Formula, Space group, Case, Theory, Remark, Result, expt.
B2 ScRh, No. 221, -, RPBE, -, lattice constant a 3.257 Å, a = 3.206 Å (experimental lattice constant quoted from earlier work)
KIn(TeO3)2, Pnma, -, r2SCAN, -, cohesive energy 3.98 eV per atom, -
tetragonal ZrAu₂, No. 139, -, r²SCAN+D4, -, lattice constant a 3.562 Å; lattice constant c 8.803 Å, "a = 3.544, c = 8.732 Å (MoSi2 type)"
zircon-type gadolinium vanadate, -, -, PBE0, -, calculated band gap 5.4 eV, -
seligmannite (PbCuAsS₃), -, -, r²SCANh, "of the electrons alone, at long wavelengths", refractive index 2.77; birefringence 0.104, -
thortveitite-type manganous pyrophosphate, -, -, revPBE, -, electronic permittivity 3.36, -
rock-salt NaCl, No. 225, -, PBE+D3, -, electronic permittivity 2.53, electronic permittivity = 2.25 (cubic)
EuIn2As2, P63/mmc, -, PBEsol, -, spin moment of Eu 6.77 μB, -
manganese aluminum oxide spinel, No. 227, -, HSEsol, -, lattice constant a 8.138 Å, a = 8.26 Å (spinel)
ScNi2, Fd-3m, -, B3LYP, -, spin moment of Sc 0.00 μB; spin moment of Ni 0.00 μB, -
rock-salt europium(II) oxide, -, -, optB86b-vdW, -, lattice constant a 5.011 Å, a = 5.15 Å (NaCl type)
CuSiO₃·H₂O dioptase, -, -, revTPSS, in its own antiferromagnetic order, net magnetic moment 0.0 μB per atom, -
orthorhombic VAu₂, No. 63, -, vdW-DF3-opt2, -, formation energy 0.0 eV per atom, -
bromellite (beryllia), -, -, rVV10, -, bulk modulus 210 GPa, "bulk modulus = 249 GPa (wurtzite (B4), 300 K, ultrasonic)"
Ba2V4Te3O18, C2/c, -, PBEsol, -, volume 15 Å³ per atom, "volume = 15.09 Å³/atom (293 K, diffraction)"
B2 ScPd, -, -, revTPSS, -, volume 18 Å³ per atom, volume = 17.69 Å³/atom (diffraction)
tetragonal dicobalt boride (Co₂B), No. 140, -, optB88-vdW, -, lattice constant a 4.946 Å; lattice constant c 4.270 Å, "a = 4.997, c = 4.213 Å (tetragonal I4/mcm, 0 K)"
monoclinic zirconium triselenide (ZrSe₃), No. 11, on the r2SCAN+rVV10 structure, G0W0@HSE06, -, calculated band gap 1.4 eV, optical gap = 1.25 eV (ZrSe3 type)
NaBrO3, P213, -, LAK, -, elastic constant C33 72.8 GPa; elastic constant C44 18.1 GPa; elastic constant C66 18.1 GPa, C44 = 15.05 GPa (single crystal)
monoclinic RbAuI₃, No. 12, -, LDA, -, lattice constant a 12.954 Å; lattice constant b 7.742 Å; lattice constant c 8.280 Å; cell angle β 118.49 degrees, "a = 13.447, b = 7.873, c = 8.767 Å (single crystal, 200 K, single-crystal X-ray diffraction, on the paper's own axes)"
bismoclite (bismuthyl chloride), -, -, MS2, -, volume 19 Å³ per atom, volume = 18.59 Å³/atom (diffraction)
Li2SiO3, Cmc21, on the r2SCAN structure, RPA, -, cohesive energy 5.24 eV per atom, -
HgF, I4/mmm, -, revPBE, -, volume 24 Å³ per atom, volume = 18.25 Å³/atom (diffraction)
orthorhombic dicalcium cuprate (Ca₂CuO₃), No. 71, -, vdW-DF-cx, -, elastic constant C33 276 GPa; elastic constant C44 104 GPa; elastic constant C66 41.6 GPa, -